Calculated properties

At the LDA level, V2Te [#129] shows a volume of 17 Å³ per atom. At the PBEsol level, PbZn3S2Se2 [#6] shows a volume of 24 Å³ per atom. According to PBEsol, palmierite-type Ba3Nb2O8 [#166] has a volume of 17 Å³ per atom. In the lab, Ba3Nb2O8 (R-3m) shows a volume of 17.29 Å³/atom (diffraction). According to PBEsol, PbTi2SnO6 [#38] has a volume of 13 Å³ per atom. According to r2SCAN+D3(BJ)-ATM, Hg2Zn3S3Te2 [#160] has a volume of 25 Å³ per atom. At the r2SCAN level, BaSiN2 [#122] shows a volume of 14 Å³ per atom. When BaSiN2 (Cmce) is measured, the volume is 15.09 Å³/atom (150 K, diffraction). According to BLYP, LaPtAl3 [#107] has a volume of 22 Å³ per atom. At the PBEsol level, PdNiAs [#189] shows a volume of 14 Å³ per atom. At the MACE-MPA-0 (machine-learned potential) level, Al3B2P3Sb2 [#160] shows a volume of 20 Å³ per atom. At the MACE-MPA-0 (machine-learned potential) level, BaPdSnSi2 [I4mm] shows a volume of 23 Å³ per atom. According to PBEsol, VIrRh2 [#123] has a volume of 13 Å³ per atom. According to HSE06, Hf2Ti3Ir [#166] has a volume of 18 Å³ per atom. According to SG4, SrCaNBr [#164] has a volume of 22 Å³ per atom. According to PET-OMAD-S (machine-learned potential), YGa4AlN6 [#156] has a volume of 12 Å³ per atom. According to r2SCAN, CrCuTe4 [#10] (+1.5% (100) biaxial strain) has a volume of 28 Å³ per atom. According to PET-OMat-S (machine-learned potential), Pt2AgCu5 [#123] has a volume of 14 Å³ per atom.